DFT results

AgTaWMo (space group Pm)
functional: rev-vdW-DF2
remark: doubtful: it includes the strain energy of another functional's geometry
energy of formation: 0.32 eV/atom

CsRb₃O₄ (space group C2)
functional: DD-RSH-CAM
calculated band gap: 5.89 eV

3R-tungsten diselenide
functional: r2SCAN+D3(BJ)
energy relative to the trigonal prismatic (2H) structure: 1.88 meV/atom

LaLu₃S₄TeSe (space group P1)
functional: PBEsol
remark: doubtful
hole mass (harmonic mean over directions): 0.789 m_e

NaSrInF6 (space group P312)
functional: r2SCAN
lattice constant a: 5.668 Å
lattice constant c: 5.141 Å
density: 3.940 g/cm³
mean distance to the nearest neighbour: 2.143 Å
shortest distance from Sr to its first shell of neighbours: 2.441 Å
longest distance from Sr to its first shell of neighbours: 2.441 Å

Cu₂TlBSe₄ (space group I4̄)
functional: PBEsol
energy of formation: -0.13 eV/atom

Sc₄Au₃Al (space group R3̄m), at 3 GPa
functional: PBEsol
lowest optical phonon at the zone centre (negative if imaginary): 37.88 cm⁻¹

MoSbF6 (space group R-3)
functional: r2SCAN+rVV10
net moment: 0.38 μB/atom

TaTiNi₂Ge₄ (space group P4mm), at 10 GPa
functional: r2SCAN
net moment: 0.17 μB/atom

In₃Al₂P₂Sb₃ (space group R3m), uniaxial [11̄00] strain of +3%
functional: r2SCAN
mean transverse strain: -0.779 %

Ba₃LaO₄ (space group C2/m)
functional: r2SCAN
density of states within about 0.4 eV of the Fermi level: 0.230 states/eV per atom

NiSn (space group P6₃/mmc)
functional: HISS
density of states within about 0.2 eV of the Fermi level: 0.353 states/eV per atom
mean Fermi velocity: 10.18 10⁵ m/s

Rb₂VF₄ (space group I4/mmm), +1% isotropic strain within the (001) plane
functional: r2SCAN
net moment: 0.00 μB/atom

KNN (space group Pm)
functional: SG4
mean electronic relative permittivity: 5.308
long-wavelength refractive index (mean over directions): 2.304
lab value: KNaNb2O6 (alloy, Amm2): electronic permittivity = 4.8 (99% dense, 295 K, oscillator fit to infrared reflectivity and THz spectra); Na0.5K0.5NbO3 (alloy, Amm2): refractive index = 2.23 (film, at 670 nm, along c, 298 K, approximate value, waveguide refractometry)

ScGaAl2N4 (space group P-42m)
functional: r2SCAN
energy of formation: -1.33 eV/atom

Ba4Hf3O10 (space group I4/mmm), at 8 GPa
functional: AM05
calculated smallest direct gap: 3.767 eV

strontium telluride (space group P6₃/mmc), [112̄0] axis strained by +2.4%, remaining dimensions unchanged
functional: HSE06
calculated band gap: 2.60 eV
lab value: unstrained SrTe (Fm-3m): smallest direct gap = 3.6 eV (optical spectroscopy)

AlAs (space group Pa-3), on the lattice of GaAs
functional: GFN1-xTB (tight binding)
lowest optical phonon at the zone centre (negative if imaginary): 60.32 cm⁻¹

Ba3La (space group P-6m2), on the lattice of Ba3Sr
functional: r2SCAN
remark: doubtful
resistivity from phonons at 300 K (in the basal plane): 224.1 μΩ cm
resistivity from phonons at 300 K (along c): 271.7 μΩ cm
electron-phonon coupling constant λ: 0.843
electrons' mean free path at 300 K: 1.846 nm

BeMn₃O₆ (space group R3)
functional: LDA+U
largest spin moment on one atom: 4.576 μB

beta-gallium selenide, initially P63/mmc
functional: PBEsol+D3(BJ)
remark: doubtful: it includes the strain energy of another functional's geometry
energy of formation: -0.51 eV/atom
lab value: GaSe (P-6m2): formation enthalpy = -159 kJ/mol (298 K)

NaBrF₂ (space group P6₃/mmc), at 8 GPa
functional: HLE16
mean electronic relative permittivity: 2.225
long-wavelength refractive index (mean over directions): 1.492

WTi₃Si₄ (space group Pmm2)
functional: r2SCAN
volume: 14.7 Å³/atom

Pb₃HgSn₂S₆ (space group C2/m)
functional: SevenNet-l3i5 (machine-learned potential)
remark: without LO-TO splitting
top optical phonon: 279 cm-1

Ga₃GeSe₂ (space group Immm)
functional: HSE06
bulk modulus: 63 GPa

Sc₂S (space group P3̄m1), uniaxial [11̄00] strain of +1.2%
functional: SCAN
density of states within about 0.2 eV of the Fermi level: 1.006 states/eV per atom
mean Fermi velocity: 2.412 10⁵ m/s

rhombohedral LaFeO3 (space group R-3c), +2.4% biaxial strain in the (0001) plane, other dimensions held
functional: PBEsol
density of states within about 0.2 eV of the Fermi level: 0.558 states/eV per atom
spin polarisation near the Fermi level: -60.79 %
largest spin moment on one atom: 2.752 μB
lab value: unstrained LaFeO3 (orthorhombic perovskite, Pnma): ordered moment = 3.9 μB (for Fe)

HgZn₃SeTe₃ (space group Pmm2), shear strain of +2.25% between the [100] and [010] directions
functional: optB88-vdW
calculated band gap: 0.20 eV

Zr4Se7S (space group Cm)
functional: rVV10
calculated band gap: 0.40 eV

Au4S4I3Br (space group P1)
functional: r2SCAN+D3(BJ)
hole mass (harmonic mean over directions): 1.051 m_e
highest zone-centre vibration of the computed cell: 409.0 cm⁻¹
energy of mixing from AuSBr and AuSI in the P-1 structure: 0.881 meV/atom

BaAuBSe₃ (space group C2/m), at 6 GPa
functional: HSE06
lattice constant a: 11.46 Å
lattice constant b: 6.691 Å
lattice constant c: 7.891 Å
density: 7.105 g/cm³
mean distance to the nearest neighbour: 2.230 Å
mean distance from the Au site to its 5 nearest neighbours: 2.772 Å

Hg₄Se₃S (space group Amm2), at 1 GPa
functional: Stillinger-Weber (force field)
lowest optical phonon at the zone centre (negative if imaginary): 16.09 cm⁻¹